DFT results

1. tetragonal TlSe: DFT-PBE a 8.254 Å, c-axis lattice parameter 7.152 Å, ρ_calc 7.726 g/cm³, avg. NN distance rNN 2.930 Å, minimum Tl–neighbor distance d_min 2.732 Å [experiment: a = 8.02, c = 7 Å (TlSe type, normal conditions), density = 8.2 g/cm³ (tetragonal)]
2. Al3B3N4As2 [P3m1, trigonal], pressure: 4.5 GPa: r²SCAN+D3(BJ) a 2.918 Å, c-axis lattice parameter 19.25 Å, ρ_calc 3.734 g/cm³, avg. NN distance rNN 1.830 Å, shortest center-to-vertex distance in the As coordination polyhedron 2.028 Å, first-shell As bond distance (max.) 2.492 Å
3. Zn5CdO6 [P3m1, trigonal], +1% isotropic strain within the (0001) plane: DFT-PBE a 3.364 Å, c-axis lattice parameter 16.22 Å, ρ_calc 5.591 g/cm³, avg. NN distance rNN 2.018 Å, shortest center-to-vertex distance in the Cd coordination polyhedron 2.171 Å, first-shell Cd bond distance (max.) 2.253 Å
4. Gd2Lu3Si3 [P63/mcm, hexagonal]: PBE+U a 8.361 Å, c-axis lattice parameter 6.355 Å
5. ordered Hf0.5Zr0.5SnSe4 [C2, monoclinic], -1% isotropic strain within the (010) plane: DFT-PBEsol a 8.073 Å, lattice parameter b 11.00 Å, c-axis lattice parameter 8.075 Å, ρ_calc 5.277 g/cm³, avg. NN distance rNN 2.529 Å, shortest center-to-vertex distance in the Sn coordination polyhedron 2.551 Å
6. In4P3Cl3 [P-1, triclinic], +1% isotropic strain within the (001) plane: PBE+D3(BJ) a 4.188 Å, lattice parameter b 6.870 Å, c-axis lattice parameter 8.669 Å, ρ_calc 4.396 g/cm³, avg. NN distance rNN 2.551 Å, shortest center-to-vertex distance in the Cl coordination polyhedron 2.630 Å
7. ordered Hf0.25Ti0.75O2 [C222, orthorhombic], +3% isotropic strain within the (100) plane: DFT-PBEsol a 5.227 Å, lattice parameter b 10.15 Å, c-axis lattice parameter 5.582 Å, ρ_calc 5.049 g/cm³, avg. NN distance rNN 1.948 Å, shortest center-to-vertex distance in the O coordination polyhedron 1.920 Å
8. Hg2AsF [P-6m2, hexagonal], -1.5% isotropic strain within the (0001) plane: DFT-PBE a 4.522 Å, c-axis lattice parameter 5.435 Å, ρ_calc 8.543 g/cm³, avg. NN distance rNN 2.611 Å, shortest center-to-vertex distance in the As coordination polyhedron 2.611 Å, first-shell As bond distance (max.) 2.717 Å
9. Ce2BeAs2Te [P-6m2, hexagonal], pressure: 3 GPa: DFT-PBEsol a 4.351 Å, c-axis lattice parameter 10.57 Å, ρ_calc 5.427 g/cm³, avg. NN distance rNN 2.491 Å, shortest center-to-vertex distance in the Be coordination polyhedron 2.038 Å, first-shell Be bond distance (max.) 2.038 Å
10. SnSiC2 [P63mc], +1.5% uniaxial strain along [11-20]: DFT-PBEsol a 3.323 Å, c-axis lattice parameter 10.90 Å, ρ_calc 5.390 g/cm³, avg. NN distance rNN 1.951 Å, shortest center-to-vertex distance in the Sn coordination polyhedron 2.099 Å, first-shell Sn bond distance (max.) 2.196 Å
11. BiLiO3 [R-3c, rhombohedral], pressure: 4 GPa: DFT-PBEsol a 5.345 Å, c-axis lattice parameter 14.03 Å, ρ_calc 7.576 g/cm³, avg. NN distance rNN 1.919 Å, shortest center-to-vertex distance in the Bi coordination polyhedron 2.094 Å, first-shell Bi bond distance (max.) 2.094 Å
12. β-tridymite SiO2, -1.2% isotropic strain within the (0001) plane: DFT-PBEsol a 5.196 Å, c-axis lattice parameter 8.661 Å, ρ_calc 1.971 g/cm³, avg. NN distance rNN 1.601 Å, shortest center-to-vertex distance in the Si coordination polyhedron 1.600 Å, first-shell Si bond distance (max.) 1.609 Å [experiment: unstrained SiO2 (high tridymite, P63/mmc): density = 2.2 g/cm³ (given as specific gravity); unstrained SiO2 (α-tridymite, P63/mmc): a = 5.01, c = 8.18 Å (hexagonal cell)]
13. GdTlVO4 [Pnma]: PBE+U a 7.072 Å, lattice parameter b 6.133 Å, c-axis lattice parameter 9.861 Å
14. rhodplumsite (Pb2Rh3S2), -2% isotropic strain within the (0001) plane: DFT-PBEsol a 5.599 Å, c-axis lattice parameter 14.01 Å, ρ_calc 10.31 g/cm³, avg. NN distance rNN 2.459 Å, shortest center-to-vertex distance in the Rh coordination polyhedron 2.314 Å, first-shell Rh bond distance (max.) 2.314 Å [experiment: Pb2Rh3S2 (rhodoplumsite, rhombohedral, R-3m): a = 5.73 Å (natural mineral); unstrained Pb2Rh3S2 (rhodplumsite, R-3m): density = 9.85 g/cm³]
15. C54 TiSi2 [Fddd], -2% uniaxial strain along [001]: DFT-PBEsol a 4.793 Å, lattice parameter b 8.200 Å, c-axis lattice parameter 8.338 Å, ρ_calc 4.217 g/cm³, avg. NN distance rNN 2.495 Å, shortest center-to-vertex distance in the Ti coordination polyhedron 2.505 Å [experiment: TiSi2 (Fddd): a = 4.8, b = 8.268, c = 8.552 Å (diffraction, on the paper's own axes); unstrained TiSi2 (orthorhombic, Fddd): density = 3.9 g/cm³]
16. PbGe2SiO8 [Imm2, orthorhombic], pressure: 4 GPa: DFT (LDA) a 6.208 Å, lattice parameter b 6.376 Å, c-axis lattice parameter 5.905 Å, ρ_calc 7.225 g/cm³, avg. NN distance rNN 1.836 Å, mean Pb-site bond distance (CN = 6) 2.073 Å